According to r2SCAN+U, nickel manganese vanadium oxide (NiMn₂VO₆) (P1) has a theoretical E_g of 0.40 eV. At the DD-r2SCANH with spin-orbit coupling level, In2TeO6 (P321) shows a theoretical E_g of 4.32 eV. According to r²SCAN, IrCuGe (Fdd2) has a theoretical E_g of 0.00 eV. According to r2SCAN+U, CrRaSi₂O₆ (P4/mmm) has a theoretical E_g of 2.79 eV. At the HSE06 level, MgPtH6 (Fm-3m) shows a theoretical E_g of 3.02 eV. According to GW (G₀W₀@r2SCAN), MgIn2Se4 (R-3m) has a theoretical E_g of 1.74 eV. At the HSE06 level, SrAlAsS (P3m1) shows a theoretical E_g of 2.45 eV. According to HSE06, Li₂GeP₂ (I4̄2d) has a theoretical E_g of 1.86 eV. According to PBE0, potassium vanadium fluoride (KVF₃) (R3̄m) has a theoretical E_g of 4.16 eV. According to HSE06, Li2CdSiSe2S2 (Pmn21) has a theoretical E_g of 3.39 eV. At the HSE06 level, rubidium indium hydride (RbInH₂) (Pmma) shows a theoretical E_g of 1.33 eV. In the lab, BaCd2P2 (P-3m1) shows a band gap of 1.46 eV (powder, photoluminescence). According to an optimally tuned hybrid with spin-orbit coupling, BaCd2P2 (P-3m1) has a theoretical E_g of 1.47 eV. At the PBE level, manganese oxide (Mn₃O₄) (I4₁/a) shows a theoretical E_g of 0.49 eV. At the HSE06 level, Cs2Ba2PtPo2 (R-3m) shows a theoretical E_g of 1.77 eV. At the HSE06 level, lithium silver vanadium oxide (Li₂AgVO₄) (I4̄2m) shows a theoretical E_g of 3.37 eV. At the HSE06 level, U₂SbN₂ (I4/mmm) shows a theoretical E_g of 0.00 eV.